With PET-OMat-S (machine-learned potential), we obtain for Sc₃YGaN₅ in Cm a volume per atom of 12.0 Å³ per atom.

With MACE-MPA-0 (machine-learned potential), we obtain for Fe3GaN in Pm-3m a volume per atom of 10.6 Å³ per atom.

Calculations on NaSi in C2/c with vdW-DF-cx yield a volume per atom of 23.6 Å³ per atom. When it is measured, the volume is 24.23 Å³/atom (293 K, diffraction).

With DFT (PBE), we obtain for CdZnSeTe in Ima2 a volume per atom of 29.6 Å³ per atom.

With DFT (PBE), we obtain for Ge₇Si in P3m1 a volume per atom of 23.6 Å³ per atom.

Calculations on KLaCrO4 in Cmcm (Amm2 order with 78% unlike pairs) with DFT (PBE) yield a volume per atom of 13.3 Å³ per atom.

With AM05, we obtain for Sn₂CdZnO₄ in P4/mmm a volume per atom of 14.0 Å³ per atom.

Calculations on Ga₃In₂N₅ in R3̄m with DFT (PBE) yield a volume per atom of 11.0 Å³ per atom.

With PET-OMAD-S (machine-learned potential), we obtain for InAlAsSb in R3m a volume per atom of 28.4 Å³ per atom.

With PET-OMat-S (machine-learned potential), we obtain for Nb₂O₅ in Pmm2 (under biaxial strain of -1.6% in the (010) plane) a volume per atom of 12.8 Å³ per atom. Measurements on unstrained Nb2O5 (C2/c) find a volume of 11.91 Å³/atom (diffraction).

With MACE-MPA-0 (machine-learned potential), we obtain for LiCu₄BiO₄ in C2 (under biaxial strain of -0.5% in the (001) plane) a volume per atom of 14.1 Å³ per atom.

With PBE+D3(BJ), we obtain for Mo₂SSe₃ in P3̄m1 (under biaxial strain of +1.6% in the (0001) plane) a volume per atom of 19.6 Å³ per atom.

With PET-MAD-S 1.6 (machine-learned potential), we obtain for Na₂HCl in R3̄m a volume per atom of 18.5 Å³ per atom.

Calculations on MoSiC₂ in P3m1 (ordering with P3m1 symmetry, 38% of pairs unlike) with PET-MAD-S 1.6 (machine-learned potential) yield a volume per atom of 11.5 Å³ per atom.

Calculations on alpha-NaAlO₂ (uniaxial strain ε = +0.5% along [11̄00]) with DFT (PBE) yield a volume per atom of 9.8 Å³ per atom.

Calculations on In2GaAlN4 in P3m1 with r2SCAN meta-GGA yield a volume per atom of 13.2 Å³ per atom.

With PET-OMAD-S (machine-learned potential), we obtain for LuLaRu6Si4 in P6/mmm (-2% biaxial strain in the (0001) plane) a volume per atom of 15.6 Å³ per atom.

With DFT (PBEsol), we obtain for Ga₃AlAs₄ in P3m1 a volume per atom of 22.8 Å³ per atom.

Calculations on CoAl in P213 with DFT (PBE) yield a volume per atom of 12.0 Å³ per atom.

Calculations on PbBi2TiO6 in R32 (at 6 GPa) with SevenNet-0 (machine-learned potential) yield a volume per atom of 15.4 Å³ per atom.

Calculations on RhCu in Cmmm with DFT-LDA yield a volume per atom of 12.5 Å³ per atom.

With r2SCAN meta-GGA, we obtain for ZrTiVN₃ in P3m1 a volume per atom of 10.1 Å³ per atom.

With r2SCAN meta-GGA, we obtain for C15 LuAl₂ a volume per atom of 19.1 Å³ per atom.

With DFT (PBEsol), we obtain for AgCuO in Cmme (at 2.5 GPa) a volume per atom of 13.7 Å³ per atom.

Calculations on L12 Pt₃In in Pm3̄m (under biaxial strain of +1.6% in the (111) plane) with DFT-LDA yield a volume per atom of 15.9 Å³ per atom. As measured, unstrained Pt3In (Pm-3m) has a volume of 15.86 Å³/atom (diffraction).

Calculations on MgSnO₃ in C2/m with MACE-MPA-0 (machine-learned potential) yield a volume per atom of 12.7 Å³ per atom.

Calculations on GdPtHgCd in F4̄3m with PET-OMat-S (machine-learned potential) yield a volume per atom of 21.9 Å³ per atom.

With DFT (PBE), we obtain for InSc₃O₆ in R3 (under biaxial strain of +1% in the (0001) plane) a volume per atom of 12.4 Å³ per atom.

Calculations on CaSrHf₂O₆ in Amm2 with DFT-LDA yield a volume per atom of 13.4 Å³ per atom.

Calculations on In₂AlGaO₆ in Cm with PET-OMAD-S (machine-learned potential) yield a volume per atom of 11.4 Å³ per atom.

Calculations on PbZnS₂ in R3̄m with DFT (PBE) yield a volume per atom of 21.4 Å³ per atom.

Calculations on Fe₃Ni₂ in C2/m (under biaxial strain of -1.2% in the (100) plane) with EAM (force field) yield a volume per atom of 11.0 Å³ per atom.